With Boltzmann equation in PET-MAD, on a structure that the potential relaxed and DFT didn't, we obtain for BaIn2Te4 (I422) (temperature: 300) an off-diagonal share of the lattice thermal conductivity at 300 K in an MLIP-based BTE calculation of 5.53 %, a four-phonon scattering fraction for heat-carrying phonons at 300 K (BTE, MLIP) of 13.4 %, a mean free path above which phonons carry half of the heat at 300 K (Boltzmann transport, machine-learned potential) of 16.6 nm, an aa component of the lattice thermal conductivity tensor at 300 K (phonon Boltzmann equation, ML interatomic potential) of 0.77 W/m·K, a lattice thermal conductivity along the b axis at 300 K from the Boltzmann transport equation with a machine-learning potential of 0.77 W/m·K and a lattice thermal conductivity κL in the c direction at 300 K from the phonon BTE with a machine learning interatomic potential of 1.98 W/m·K.
Calculations on ZnGa2GeN4 (I-42m) (temperature: 300) with Boltzmann equation in PET-MAD, on a structure that the potential relaxed and DFT didn't yield an off-diagonal share of the lattice thermal conductivity at 300 K in an MLIP-based BTE calculation of 0.31 %, a four-phonon scattering fraction for heat-carrying phonons at 300 K (BTE, MLIP) of 3.9 %, a mean free path above which phonons carry half of the heat at 300 K (Boltzmann transport, machine-learned potential) of 317.1 nm, an aa component of the lattice thermal conductivity tensor at 300 K (phonon Boltzmann equation, ML interatomic potential) of 89.25 W/m·K, a lattice thermal conductivity along the b axis at 300 K from the Boltzmann transport equation with a machine-learning potential of 89.25 W/m·K and a lattice thermal conductivity κL in the c direction at 300 K from the phonon BTE with a machine learning interatomic potential of 89.51 W/m·K.
With Boltzmann equation in PET-MAD, on a structure that the potential relaxed and DFT didn't, we obtain for Y2W3O12 (P-1) (temperature: 300) an off-diagonal share of the lattice thermal conductivity at 300 K in an MLIP-based BTE calculation of 34.00 %, a four-phonon scattering fraction for heat-carrying phonons at 300 K (BTE, MLIP) of 9.0 %, a mean free path above which phonons carry half of the heat at 300 K (Boltzmann transport, machine-learned potential) of 7.6 nm, an aa component of the lattice thermal conductivity tensor at 300 K (phonon Boltzmann equation, ML interatomic potential) of 1.61 W/m·K, a lattice thermal conductivity along the b axis at 300 K from the Boltzmann transport equation with a machine-learning potential of 1.42 W/m·K and a lattice thermal conductivity κL in the c direction at 300 K from the phonon BTE with a machine learning interatomic potential of 1.49 W/m·K.
As measured, LiCoO2 (R-3m) has a thermal conductivity of 4 W/(m K) (polycrystal, 280 K, steady-state). With Boltzmann equation in PET-MAD, on a structure that the potential relaxed and DFT didn't, we obtain for LiCoO2 (Fd-3m) (temperature: 300) an off-diagonal share of the lattice thermal conductivity at 300 K in an MLIP-based BTE calculation of 3.57 %, a four-phonon scattering fraction for heat-carrying phonons at 300 K (BTE, MLIP) of 5.4 %, a mean free path above which phonons carry half of the heat at 300 K (Boltzmann transport, machine-learned potential) of 58.4 nm, an aa component of the lattice thermal conductivity tensor at 300 K (phonon Boltzmann equation, ML interatomic potential) of 14.51 W/m·K, a lattice thermal conductivity along the b axis at 300 K from the Boltzmann transport equation with a machine-learning potential of 14.51 W/m·K and a lattice thermal conductivity κL in the c direction at 300 K from the phonon BTE with a machine learning interatomic potential of 14.51 W/m·K.
Calculations on KCuO2 (Cmcm) (temperature: 300) with Boltzmann equation in PET-MAD, on a structure that the potential relaxed and DFT didn't yield an off-diagonal share of the lattice thermal conductivity at 300 K in an MLIP-based BTE calculation of 6.47 %, a four-phonon scattering fraction for heat-carrying phonons at 300 K (BTE, MLIP) of 20.9 %, a mean free path above which phonons carry half of the heat at 300 K (Boltzmann transport, machine-learned potential) of 4.9 nm, an aa component of the lattice thermal conductivity tensor at 300 K (phonon Boltzmann equation, ML interatomic potential) of 1.03 W/m·K, a lattice thermal conductivity along the b axis at 300 K from the Boltzmann transport equation with a machine-learning potential of 1.31 W/m·K and a lattice thermal conductivity κL in the c direction at 300 K from the phonon BTE with a machine learning interatomic potential of 9.05 W/m·K.
Calculations on ordered KAl2Ge0.5Si0.5As (P3m1) (temperature: 300) with Boltzmann equation in PET-MAD, on a structure that the potential relaxed and DFT didn't yield an off-diagonal share of the lattice thermal conductivity at 300 K in an MLIP-based BTE calculation of 2.19 %, a four-phonon scattering fraction for heat-carrying phonons at 300 K (BTE, MLIP) of 12.5 %, a mean free path above which phonons carry half of the heat at 300 K (Boltzmann transport, machine-learned potential) of 27.4 nm, an aa component of the lattice thermal conductivity tensor at 300 K (phonon Boltzmann equation, ML interatomic potential) of 7.12 W/m·K, a lattice thermal conductivity along the b axis at 300 K from the Boltzmann transport equation with a machine-learning potential of 7.12 W/m·K and a lattice thermal conductivity κL in the c direction at 300 K from the phonon BTE with a machine learning interatomic potential of 1.73 W/m·K.
With Boltzmann equation in PET-MAD, on a structure that the potential relaxed and DFT didn't, we obtain for Fe2TiGe (Fm-3m) (temperature: 300) an off-diagonal share of the lattice thermal conductivity at 300 K in an MLIP-based BTE calculation of 0.39 %, a four-phonon scattering fraction for heat-carrying phonons at 300 K (BTE, MLIP) of 8.2 %, a mean free path above which phonons carry half of the heat at 300 K (Boltzmann transport, machine-learned potential) of 45.9 nm, an aa component of the lattice thermal conductivity tensor at 300 K (phonon Boltzmann equation, ML interatomic potential) of 53.36 W/m·K, a lattice thermal conductivity along the b axis at 300 K from the Boltzmann transport equation with a machine-learning potential of 53.36 W/m·K and a lattice thermal conductivity κL in the c direction at 300 K from the phonon BTE with a machine learning interatomic potential of 53.36 W/m·K.
As measured, Mg3Sb2 (P-3m1) has a thermal conductivity of 1.55 W/(m K) (single crystal, in the basal plane, steady state below 300 K) and a thermal conductivity of 2.08 W/(m K) (295 K). With Boltzmann equation in PET-MAD, on a structure that the potential relaxed and DFT didn't, we obtain for Mg3Sb2 (I-42d) (temperature: 300) an off-diagonal share of the lattice thermal conductivity at 300 K in an MLIP-based BTE calculation of 4.84 %, a four-phonon scattering fraction for heat-carrying phonons at 300 K (BTE, MLIP) of 8.5 %, a mean free path above which phonons carry half of the heat at 300 K (Boltzmann transport, machine-learned potential) of 70.9 nm, an aa component of the lattice thermal conductivity tensor at 300 K (phonon Boltzmann equation, ML interatomic potential) of 3.29 W/m·K, a lattice thermal conductivity along the b axis at 300 K from the Boltzmann transport equation with a machine-learning potential of 3.29 W/m·K and a lattice thermal conductivity κL in the c direction at 300 K from the phonon BTE with a machine learning interatomic potential of 2.84 W/m·K.
With Boltzmann equation in PET-MAD, on a structure that the potential relaxed and DFT didn't, we obtain for Bi2TeO6 (Pbca) (temperature: 300) an off-diagonal share of the lattice thermal conductivity at 300 K in an MLIP-based BTE calculation of 15.46 %, a four-phonon scattering fraction for heat-carrying phonons at 300 K (BTE, MLIP) of 7.9 %, a mean free path above which phonons carry half of the heat at 300 K (Boltzmann transport, machine-learned potential) of 7.0 nm, an aa component of the lattice thermal conductivity tensor at 300 K (phonon Boltzmann equation, ML interatomic potential) of 3.41 W/m·K, a lattice thermal conductivity along the b axis at 300 K from the Boltzmann transport equation with a machine-learning potential of 3.94 W/m·K and a lattice thermal conductivity κL in the c direction at 300 K from the phonon BTE with a machine learning interatomic potential of 1.59 W/m·K.
With Boltzmann equation in PET-OMat, on a structure that the potential relaxed and DFT didn't, we obtain for Ag2BiNi2V2AsO12 (I41/acd) (temperature: 300) an off-diagonal share of the lattice thermal conductivity at 300 K in an MLIP-based BTE calculation of 59.00 %, a four-phonon scattering fraction for heat-carrying phonons at 300 K (BTE, MLIP) of 13.0 %, a mean free path above which phonons carry half of the heat at 300 K (Boltzmann transport, machine-learned potential) of 6.5 nm, an aa component of the lattice thermal conductivity tensor at 300 K (phonon Boltzmann equation, ML interatomic potential) of 1.05 W/m·K, a lattice thermal conductivity along the b axis at 300 K from the Boltzmann transport equation with a machine-learning potential of 1.05 W/m·K and a lattice thermal conductivity κL in the c direction at 300 K from the phonon BTE with a machine learning interatomic potential of 0.93 W/m·K.
Calculations on InSbO4 (I41md) (temperature: 300) with Boltzmann equation in PET-MAD, on a structure that the potential relaxed and DFT didn't yield an off-diagonal share of the lattice thermal conductivity at 300 K in an MLIP-based BTE calculation of 2.23 %, a four-phonon scattering fraction for heat-carrying phonons at 300 K (BTE, MLIP) of 5.1 %, a mean free path above which phonons carry half of the heat at 300 K (Boltzmann transport, machine-learned potential) of 54.5 nm, an aa component of the lattice thermal conductivity tensor at 300 K (phonon Boltzmann equation, ML interatomic potential) of 13.93 W/m·K, a lattice thermal conductivity along the b axis at 300 K from the Boltzmann transport equation with a machine-learning potential of 13.93 W/m·K and a lattice thermal conductivity κL in the c direction at 300 K from the phonon BTE with a machine learning interatomic potential of 23.02 W/m·K.
Calculations on CaOs2O6 (P-31m) (temperature: 300, grain: 50) with Boltzmann equation in PET-MAD, on a structure that the potential relaxed and DFT didn't yield an off-diagonal share of the lattice thermal conductivity at 300 K in an MLIP-based BTE calculation of 2.77 %, a four-phonon scattering fraction for heat-carrying phonons at 300 K (BTE, MLIP) of 6.8 %, a mean free path above which phonons carry half of the heat at 300 K (Boltzmann transport, machine-learned potential) of 19.6 nm, an aa component of the lattice thermal conductivity tensor at 300 K (phonon Boltzmann equation, ML interatomic potential) of 8.55 W/m·K, a lattice thermal conductivity along the b axis at 300 K from the Boltzmann transport equation with a machine-learning potential of 8.55 W/m·K and a lattice thermal conductivity κL in the c direction at 300 K from the phonon BTE with a machine learning interatomic potential of 3.00 W/m·K.
With Boltzmann equation in PET-MAD, on a structure that the potential relaxed and DFT didn't, we obtain for Cs8Pb7GeO12 (R3) (temperature: 300) an off-diagonal share of the lattice thermal conductivity at 300 K in an MLIP-based BTE calculation of 27.68 %, a four-phonon scattering fraction for heat-carrying phonons at 300 K (BTE, MLIP) of 9.9 %, a mean free path above which phonons carry half of the heat at 300 K (Boltzmann transport, machine-learned potential) of 24.1 nm, an aa component of the lattice thermal conductivity tensor at 300 K (phonon Boltzmann equation, ML interatomic potential) of 0.73 W/m·K, a lattice thermal conductivity along the b axis at 300 K from the Boltzmann transport equation with a machine-learning potential of 0.73 W/m·K and a lattice thermal conductivity κL in the c direction at 300 K from the phonon BTE with a machine learning interatomic potential of 0.72 W/m·K.
With Boltzmann equation in PET-OMat, on a structure that the potential relaxed and DFT didn't, we obtain for FeOF (P-6m2) (temperature: 300, grain: 50) an off-diagonal share of the lattice thermal conductivity at 300 K in an MLIP-based BTE calculation of 1.41 %, a four-phonon scattering fraction for heat-carrying phonons at 300 K (BTE, MLIP) of 10.5 %, a mean free path above which phonons carry half of the heat at 300 K (Boltzmann transport, machine-learned potential) of 18.3 nm, an aa component of the lattice thermal conductivity tensor at 300 K (phonon Boltzmann equation, ML interatomic potential) of 11.48 W/m·K, a lattice thermal conductivity along the b axis at 300 K from the Boltzmann transport equation with a machine-learning potential of 11.48 W/m·K and a lattice thermal conductivity κL in the c direction at 300 K from the phonon BTE with a machine learning interatomic potential of 22.74 W/m·K.
With Boltzmann equation in PET-MAD, on a structure that the potential relaxed and DFT didn't, we obtain for Li4BaYAgCdSb4 (P3m1) (temperature: 300) an off-diagonal share of the lattice thermal conductivity at 300 K in an MLIP-based BTE calculation of 18.26 %, a four-phonon scattering fraction for heat-carrying phonons at 300 K (BTE, MLIP) of 12.5 %, a mean free path above which phonons carry half of the heat at 300 K (Boltzmann transport, machine-learned potential) of 16.3 nm, an aa component of the lattice thermal conductivity tensor at 300 K (phonon Boltzmann equation, ML interatomic potential) of 1.09 W/m·K, a lattice thermal conductivity along the b axis at 300 K from the Boltzmann transport equation with a machine-learning potential of 1.09 W/m·K and a lattice thermal conductivity κL in the c direction at 300 K from the phonon BTE with a machine learning interatomic potential of 0.75 W/m·K.
Calculations on SrLaAlGeO6 (F-43m) (temperature: 300) with Boltzmann equation in PET-MAD, on a structure that the potential relaxed and DFT didn't yield an off-diagonal share of the lattice thermal conductivity at 300 K in an MLIP-based BTE calculation of 8.15 %, a four-phonon scattering fraction for heat-carrying phonons at 300 K (BTE, MLIP) of 13.1 %, a mean free path above which phonons carry half of the heat at 300 K (Boltzmann transport, machine-learned potential) of 6.3 nm, an aa component of the lattice thermal conductivity tensor at 300 K (phonon Boltzmann equation, ML interatomic potential) of 7.44 W/m·K, a lattice thermal conductivity along the b axis at 300 K from the Boltzmann transport equation with a machine-learning potential of 7.44 W/m·K and a lattice thermal conductivity κL in the c direction at 300 K from the phonon BTE with a machine learning interatomic potential of 7.44 W/m·K.
With Boltzmann equation in PET-OMAD, on a structure that the potential relaxed and DFT didn't, we obtain for Os2ZrSn (Fm-3m) (temperature: 300) an off-diagonal share of the lattice thermal conductivity at 300 K in an MLIP-based BTE calculation of 0.83 %, a four-phonon scattering fraction for heat-carrying phonons at 300 K (BTE, MLIP) of 7.4 %, a mean free path above which phonons carry half of the heat at 300 K (Boltzmann transport, machine-learned potential) of 33.6 nm, an aa component of the lattice thermal conductivity tensor at 300 K (phonon Boltzmann equation, ML interatomic potential) of 22.41 W/m·K, a lattice thermal conductivity along the b axis at 300 K from the Boltzmann transport equation with a machine-learning potential of 22.41 W/m·K and a lattice thermal conductivity κL in the c direction at 300 K from the phonon BTE with a machine learning interatomic potential of 22.41 W/m·K.
With Boltzmann equation in PET-MAD, on a structure that the potential relaxed and DFT didn't, we obtain for BeF2 (Pnma) (temperature: 300) an off-diagonal share of the lattice thermal conductivity at 300 K in an MLIP-based BTE calculation of 2.00 %, a four-phonon scattering fraction for heat-carrying phonons at 300 K (BTE, MLIP) of 14.0 %, a mean free path above which phonons carry half of the heat at 300 K (Boltzmann transport, machine-learned potential) of 9.5 nm, an aa component of the lattice thermal conductivity tensor at 300 K (phonon Boltzmann equation, ML interatomic potential) of 10.57 W/m·K, a lattice thermal conductivity along the b axis at 300 K from the Boltzmann transport equation with a machine-learning potential of 23.86 W/m·K and a lattice thermal conductivity κL in the c direction at 300 K from the phonon BTE with a machine learning interatomic potential of 0.71 W/m·K.
With Boltzmann equation in PET-MAD, on a structure that the potential relaxed and DFT didn't, we obtain for Lu2GeSiO7 (Cm) (temperature: 300) an off-diagonal share of the lattice thermal conductivity at 300 K in an MLIP-based BTE calculation of 6.59 %, a four-phonon scattering fraction for heat-carrying phonons at 300 K (BTE, MLIP) of 23.3 %, a mean free path above which phonons carry half of the heat at 300 K (Boltzmann transport, machine-learned potential) of 32.5 nm, an aa component of the lattice thermal conductivity tensor at 300 K (phonon Boltzmann equation, ML interatomic potential) of 3.80 W/m·K, a lattice thermal conductivity along the b axis at 300 K from the Boltzmann transport equation with a machine-learning potential of 3.33 W/m·K and a lattice thermal conductivity κL in the c direction at 300 K from the phonon BTE with a machine learning interatomic potential of 3.82 W/m·K.
Calculations on CuZnO2 (I4/mcm) (temperature: 300) with Boltzmann equation in PET-OMat, on a structure that the potential relaxed and DFT didn't yield an off-diagonal share of the lattice thermal conductivity at 300 K in an MLIP-based BTE calculation of 2.97 %, a four-phonon scattering fraction for heat-carrying phonons at 300 K (BTE, MLIP) of 9.5 %, a mean free path above which phonons carry half of the heat at 300 K (Boltzmann transport, machine-learned potential) of 27.2 nm, an aa component of the lattice thermal conductivity tensor at 300 K (phonon Boltzmann equation, ML interatomic potential) of 11.44 W/m·K, a lattice thermal conductivity along the b axis at 300 K from the Boltzmann transport equation with a machine-learning potential of 11.44 W/m·K and a lattice thermal conductivity κL in the c direction at 300 K from the phonon BTE with a machine learning interatomic potential of 12.07 W/m·K.
Calculations on Cu3O4 (P21/c) (temperature: 300) with Boltzmann equation in PET-MAD, on a structure that the potential relaxed and DFT didn't yield an off-diagonal share of the lattice thermal conductivity at 300 K in an MLIP-based BTE calculation of 0.68 %, a four-phonon scattering fraction for heat-carrying phonons at 300 K (BTE, MLIP) of 3.7 %, a mean free path above which phonons carry half of the heat at 300 K (Boltzmann transport, machine-learned potential) of 81.5 nm, an aa component of the lattice thermal conductivity tensor at 300 K (phonon Boltzmann equation, ML interatomic potential) of 18.84 W/m·K, a lattice thermal conductivity along the b axis at 300 K from the Boltzmann transport equation with a machine-learning potential of 40.39 W/m·K and a lattice thermal conductivity κL in the c direction at 300 K from the phonon BTE with a machine learning interatomic potential of 37.62 W/m·K.
With Boltzmann equation in PET-MAD, on a structure that the potential relaxed and DFT didn't, we obtain for LiAlS2 (I-42d) (temperature: 300) an off-diagonal share of the lattice thermal conductivity at 300 K in an MLIP-based BTE calculation of 1.06 %, a four-phonon scattering fraction for heat-carrying phonons at 300 K (BTE, MLIP) of 11.0 %, a mean free path above which phonons carry half of the heat at 300 K (Boltzmann transport, machine-learned potential) of 113.4 nm, an aa component of the lattice thermal conductivity tensor at 300 K (phonon Boltzmann equation, ML interatomic potential) of 17.97 W/m·K, a lattice thermal conductivity along the b axis at 300 K from the Boltzmann transport equation with a machine-learning potential of 17.97 W/m·K and a lattice thermal conductivity κL in the c direction at 300 K from the phonon BTE with a machine learning interatomic potential of 23.27 W/m·K.
Calculations on Sr3SnI2 (C2/m) (temperature: 300) with Boltzmann equation in PET-MAD, on a structure that the potential relaxed and DFT didn't yield an off-diagonal share of the lattice thermal conductivity at 300 K in an MLIP-based BTE calculation of 35.53 %, a four-phonon scattering fraction for heat-carrying phonons at 300 K (BTE, MLIP) of 21.5 %, a mean free path above which phonons carry half of the heat at 300 K (Boltzmann transport, machine-learned potential) of 3.6 nm, an aa component of the lattice thermal conductivity tensor at 300 K (phonon Boltzmann equation, ML interatomic potential) of 0.38 W/m·K, a lattice thermal conductivity along the b axis at 300 K from the Boltzmann transport equation with a machine-learning potential of 0.29 W/m·K and a lattice thermal conductivity κL in the c direction at 300 K from the phonon BTE with a machine learning interatomic potential of 0.31 W/m·K.
With Boltzmann equation in PET-MAD, on a structure that the potential relaxed and DFT didn't, we obtain for NbSbO5 (Cc) (temperature: 300) an off-diagonal share of the lattice thermal conductivity at 300 K in an MLIP-based BTE calculation of 3.00 %, a four-phonon scattering fraction for heat-carrying phonons at 300 K (BTE, MLIP) of 3.0 %, a mean free path above which phonons carry half of the heat at 300 K (Boltzmann transport, machine-learned potential) of 58.7 nm, an aa component of the lattice thermal conductivity tensor at 300 K (phonon Boltzmann equation, ML interatomic potential) of 9.72 W/m·K, a lattice thermal conductivity along the b axis at 300 K from the Boltzmann transport equation with a machine-learning potential of 12.74 W/m·K and a lattice thermal conductivity κL in the c direction at 300 K from the phonon BTE with a machine learning interatomic potential of 15.44 W/m·K.
With Boltzmann equation in PET-MAD, on a structure that the potential relaxed and DFT didn't, we obtain for ZnB2O4 (Pnma) (temperature: 300) an off-diagonal share of the lattice thermal conductivity at 300 K in an MLIP-based BTE calculation of 1.69 %, a four-phonon scattering fraction for heat-carrying phonons at 300 K (BTE, MLIP) of 3.8 %, a mean free path above which phonons carry half of the heat at 300 K (Boltzmann transport, machine-learned potential) of 107.2 nm, an aa component of the lattice thermal conductivity tensor at 300 K (phonon Boltzmann equation, ML interatomic potential) of 17.12 W/m·K, a lattice thermal conductivity along the b axis at 300 K from the Boltzmann transport equation with a machine-learning potential of 31.50 W/m·K and a lattice thermal conductivity κL in the c direction at 300 K from the phonon BTE with a machine learning interatomic potential of 31.85 W/m·K.
With Boltzmann equation in PET-MAD, on a structure that the potential relaxed and DFT didn't, we obtain for CdS2 (Pa-3) (temperature: 300) an off-diagonal share of the lattice thermal conductivity at 300 K in an MLIP-based BTE calculation of 6.00 %, a four-phonon scattering fraction for heat-carrying phonons at 300 K (BTE, MLIP) of 7.0 %, a mean free path above which phonons carry half of the heat at 300 K (Boltzmann transport, machine-learned potential) of 58.2 nm, an aa component of the lattice thermal conductivity tensor at 300 K (phonon Boltzmann equation, ML interatomic potential) of 3.00 W/m·K, a lattice thermal conductivity along the b axis at 300 K from the Boltzmann transport equation with a machine-learning potential of 3.00 W/m·K and a lattice thermal conductivity κL in the c direction at 300 K from the phonon BTE with a machine learning interatomic potential of 3.00 W/m·K.
In experiments on MgSnO3 (phase not stated), the thermal conductivity is 0.0808 W/(cm K) (321.7 K, bulk density 5.18 g/cm3, water absorption 0.26%). With Boltzmann equation in PET-MAD, on a structure that the potential relaxed and DFT didn't, we obtain for MgSnO3 (R-3) (temperature: 300) an off-diagonal share of the lattice thermal conductivity at 300 K in an MLIP-based BTE calculation of 2.20 %, a four-phonon scattering fraction for heat-carrying phonons at 300 K (BTE, MLIP) of 3.0 %, a mean free path above which phonons carry half of the heat at 300 K (Boltzmann transport, machine-learned potential) of 76.9 nm, an aa component of the lattice thermal conductivity tensor at 300 K (phonon Boltzmann equation, ML interatomic potential) of 14.16 W/m·K, a lattice thermal conductivity along the b axis at 300 K from the Boltzmann transport equation with a machine-learning potential of 14.16 W/m·K and a lattice thermal conductivity κL in the c direction at 300 K from the phonon BTE with a machine learning interatomic potential of 13.50 W/m·K.
With Boltzmann equation in PET-MAD, on a structure that the potential relaxed and DFT didn't, we obtain for Mg2WMo2O8 (Cmc21) (temperature: 300) an off-diagonal share of the lattice thermal conductivity at 300 K in an MLIP-based BTE calculation of 2.01 %, a four-phonon scattering fraction for heat-carrying phonons at 300 K (BTE, MLIP) of 2.6 %, a mean free path above which phonons carry half of the heat at 300 K (Boltzmann transport, machine-learned potential) of 83.2 nm, an aa component of the lattice thermal conductivity tensor at 300 K (phonon Boltzmann equation, ML interatomic potential) of 17.35 W/m·K, a lattice thermal conductivity along the b axis at 300 K from the Boltzmann transport equation with a machine-learning potential of 18.52 W/m·K and a lattice thermal conductivity κL in the c direction at 300 K from the phonon BTE with a machine learning interatomic potential of 8.58 W/m·K.
With Boltzmann equation in PET-MAD, on a structure that the potential relaxed and DFT didn't, we obtain for MgBeSi2As4 (I-42m) (temperature: 300) an off-diagonal share of the lattice thermal conductivity at 300 K in an MLIP-based BTE calculation of 0.27 %, a four-phonon scattering fraction for heat-carrying phonons at 300 K (BTE, MLIP) of 12.2 %, a mean free path above which phonons carry half of the heat at 300 K (Boltzmann transport, machine-learned potential) of 309.5 nm, an aa component of the lattice thermal conductivity tensor at 300 K (phonon Boltzmann equation, ML interatomic potential) of 47.77 W/m·K, a lattice thermal conductivity along the b axis at 300 K from the Boltzmann transport equation with a machine-learning potential of 47.77 W/m·K and a lattice thermal conductivity κL in the c direction at 300 K from the phonon BTE with a machine learning interatomic potential of 36.44 W/m·K.
With Boltzmann equation in PET-MAD, on a structure that the potential relaxed and DFT didn't, we obtain for Mg2CdV2O8 (P21/c) (temperature: 300) an off-diagonal share of the lattice thermal conductivity at 300 K in an MLIP-based BTE calculation of 62.16 %, a four-phonon scattering fraction for heat-carrying phonons at 300 K (BTE, MLIP) of 17.9 %, a mean free path above which phonons carry half of the heat at 300 K (Boltzmann transport, machine-learned potential) of 1.2 nm, an aa component of the lattice thermal conductivity tensor at 300 K (phonon Boltzmann equation, ML interatomic potential) of 1.11 W/m·K, a lattice thermal conductivity along the b axis at 300 K from the Boltzmann transport equation with a machine-learning potential of 1.17 W/m·K and a lattice thermal conductivity κL in the c direction at 300 K from the phonon BTE with a machine learning interatomic potential of 1.56 W/m·K.
Calculations on Mg2MnC3N6 (P-3m1) (temperature: 300) with Boltzmann equation in PET-OMat, on a structure that the potential relaxed and DFT didn't yield an off-diagonal share of the lattice thermal conductivity at 300 K in an MLIP-based BTE calculation of 9.00 %, a four-phonon scattering fraction for heat-carrying phonons at 300 K (BTE, MLIP) of 24.0 %, a mean free path above which phonons carry half of the heat at 300 K (Boltzmann transport, machine-learned potential) of 11.4 nm, an aa component of the lattice thermal conductivity tensor at 300 K (phonon Boltzmann equation, ML interatomic potential) of 9.28 W/m·K, a lattice thermal conductivity along the b axis at 300 K from the Boltzmann transport equation with a machine-learning potential of 9.28 W/m·K and a lattice thermal conductivity κL in the c direction at 300 K from the phonon BTE with a machine learning interatomic potential of 6.65 W/m·K.
With Boltzmann equation in PET-MAD, on a structure that the potential relaxed and DFT didn't, we obtain for Cu2BeGeS4 (I-4) (temperature: 300, grain: 20) an off-diagonal share of the lattice thermal conductivity at 300 K in an MLIP-based BTE calculation of 2.00 %, a four-phonon scattering fraction for heat-carrying phonons at 300 K (BTE, MLIP) of 11.0 %, a mean free path above which phonons carry half of the heat at 300 K (Boltzmann transport, machine-learned potential) of 129.5 nm, an aa component of the lattice thermal conductivity tensor at 300 K (phonon Boltzmann equation, ML interatomic potential) of 6.83 W/m·K, a lattice thermal conductivity along the b axis at 300 K from the Boltzmann transport equation with a machine-learning potential of 6.83 W/m·K and a lattice thermal conductivity κL in the c direction at 300 K from the phonon BTE with a machine learning interatomic potential of 6.93 W/m·K.